DFT results

## niobium molybdenum oxide (NbMo2O8) (space group #12)
GGA-PBEsol results
D(E) averaged from about 0.4 eV below to about 0.4 eV above E_F: 0.229 states/eV per atom

## rubidium zirconium titanium phosphide (Rb4ZrTiP4) (space group #23)
r²SCAN results
V/N: 33.4 Å³/atom

## TaNO2F6 (space group C2/m)
HSE06+D3(BJ) results
calculated band gap: 5.98 eV

## MgMn2SeTe2 (space group Immm)
HSE results
remark: not the ground state
magnetic moment per atom: 1.67 Bohr magnetons per atom

## Fe6GaAl (space group P4/mmm)
GGA-PBEsol results
stiffness matrix element C13: 172.8 GPa
stiffness matrix element C33: 206.1 GPa
stiffness matrix element C44: 139.5 GPa
max. atomic spin moment m_s: 2.329 Bohr magnetons
Poisson's ratio (Hill): 0.347

## C3Si7 (space group #8), +2.4% biaxial strain in (001), no Poisson relaxation
GGA-PBEsol results
D(E) averaged from about 0.2 eV below to about 0.2 eV above E_F: 0.117 states/eV per atom
E(ε) − E(0): 14.69 meV atom⁻¹
⟨σ_∥⟩ (tension positive): 7.084 GPa

## HgZn3S2Se2 (space group R3m), +2% biaxial strain in the (0001) plane
MACE-MPA-0 (machine-learned potential) results
E(ε) − E(0): 5.558 meV atom⁻¹
⟨σ_∥⟩ (tension positive): 1.847 GPa

## SeO3 (space group #63), at 1 gigapascals
OFR2 results
remark: doubtful
m_h* (harmonic average over directions): 3.269 m_e

## CdSnS2 (space group Amm2)
rVV10 results
remark: without LO-TO splitting
highest Γ-point phonon frequency: 196 cm⁻¹

## lead tin oxide (PbSnO3) (space group #140), (001)-plane biaxial strain: -1.5%
HSE results
calculated band gap: 3.09 eV
measured: unstrained PbSnO3 (Fd-3m): band gap 2.8 eV (powder, UV-vis diffuse reflectance)

## CsFeO6I (space group #149), at 5 gigapascals
M08-SO results
calculated band gap: 6.03 eV

## SrHSeBr (space group #36), in the BaHSeBr lattice
HSE results
calculated band gap: 4.10 eV

## Ta-Mo-Co compound TaMoCo (space group #156)
MACE-MPA-0 (machine-learned potential) results
lowest optical phonon frequency at Γ (imaginary shown as negative): 36.29 cm⁻¹

## Ge3Si3N8 (space group #146), uniaxial [0001] strain of -1.5%
TASK results
calculated minimum vertical band gap: 4.594 eV

## wolframite-type FeNbO4, (001)-plane biaxial strain: -1%
LDA+U results
magnetic moment per atom: 0.83 Bohr magnetons per atom

## barium strontium platinum oxide (BaSrPt2O6) (space group #156)
SevenNet-l3i5 (machine-learned potential) results
lowest optical phonon frequency at Γ (imaginary shown as negative): -72.93 cm⁻¹

## Ir8Te5S7 (space group #1), (001)-plane biaxial strain: +2.4%
PET-MAD-S 1.6 (machine-learned potential) results
V/N: 19.6 Å³/atom

## lithium palladium bromide (Li2PdBr6) (space group #148)
rev-vdW-DF2 results
lowest optical phonon frequency at Γ (imaginary shown as negative): 56.91 cm⁻¹

## Sc3Te2Se2 (space group #12)
mBEEF results
calculated band gap: 0.00 eV

## Ti6CSb (space group #148)
HISS results
calculated band gap: 0.00 eV

## N (space group #2), uniaxial [010] strain of +0.75%
HSE06+D3(BJ) results
calculated minimum vertical band gap: 9.213 eV
m_h* (harmonic average over directions): 4.893 m_e
measured: N2 (Pa-3): optical gap 8.5 eV (film, 6 K, VUV absorption)

## rutile VO2, uniaxial [110] strain of +1.5%
r²SCAN results
avg. transverse strain ε_T: -0.206 %

## magnesium lead tin telluride (MgPbSn2Te4) (space group #74), Imma site ordering, fraction of unlike pairs = 46%
PET-OMAD-S (machine-learned potential) results
energy relative to the P2/m ordering: 0.331 meV atom⁻¹

## Ru2Co4PtGeSi4 (space group #107)
MS1 results
remark: doubtful: it includes the strain energy of another functional's geometry
formation energy: -0.36 eV/atom

## brownmillerite Sr2In2O5 (space group #46)
SevenNet-0 (machine-learned potential) results
formation energy: -2.15 eV/atom

## Pd-Ni-Pt compound Pd8Ni3Pt (space group #1), uniaxial [100] strain of -1.6%
r²SCAN results
D(E) averaged from about 0.4 eV below to about 0.4 eV above E_F: 0.965 states/eV per atom
spin polarization around the Fermi energy: -44.66 %
max. atomic spin moment m_s: 1.199 Bohr magnetons
E(ε) − E(0): 1.734 meV atom⁻¹
uniaxial stress (+ tensile, − compressive): -2.354 GPa

## Cu2AsCl (space group #156), at 1.5 gigapascals
r²SCAN+D3(BJ) results
D(E) averaged from about 0.2 eV below to about 0.2 eV above E_F: 0.373 states/eV per atom
average v_F: 4.991 10⁵ m/s

## CoPt6In (space group P4/mmm), -0.5% biaxial strain in the (001) plane
GGA-PBEsol results
remark: not the ground state
V/N: 15.0 Å³/atom

## Rb2Ge2Se5 (space group #14)
HSE results
mean first-shell distance at the Rb site: 3.626 Å

## K3Mg2F7 (space group I4/mmm)
GGA-PBEsol results
V/N: 13.9 Å³/atom

## Co-Cu compound CoCu3 (space group #129)
LDA results
lowest optical phonon frequency at Γ (imaginary shown as negative): 75.43 cm⁻¹

## Nb4Mo (space group R-3m)
PET-OMat-S (machine-learned potential) results
arithmetic mean of the Voigt and Reuss shear moduli: 23.96 GPa
E_Hill: 68.91 GPa
stiffness matrix element C11: 218.0 GPa
stiffness matrix element C12: 167.9 GPa
stiffness matrix element C13: 171.9 GPa
stiffness matrix element C33: 204.0 GPa